CsMgCl3 (P63/mmc): calculated and measured properties

Lattice constant c: calculated: r²SCAN 6.162 Å; GGA-PBEsol 6.142 Å | lab: 6.187 Å (hexagonal, CsNiCl3 type, single crystal, X-ray diffraction); 6.18 Å (single crystal, single-crystal X-ray diffraction)
Band gap: calculated: GGA-PBE 5.42 eV; GGA-PBEsol 5.23 eV; evGW0 8.95 eV; PBE0 7.55 eV; HSE 6.80 eV; G0W0@r2SCAN 8.58 eV; rSCAN 6.15 eV; TASK 8.65 eV; GW (G0W0@r2SCAN) 8.58 eV; DD-r2SCANH with spin-orbit coupling 8.87 eV; PBE0@PBE 7.53 eV; rev-vdW-DF2+U 5.27 eV; DFT-LDA 4.90 eV; r2SCAN+rVV10 6.15 eV | lab: 8.5 eV
Density: calculated: GGA-PBEsol 3.176 g/cm³; r2SCAN+rVV10 3.19 g/cm³ | lab: 3.09 g/cm³ (hexagonal, CsNiCl3 type, single crystal, X-ray density); 3.07 g/cm³ (hexagonal, CsNiCl3 type, single crystal, directly measured density)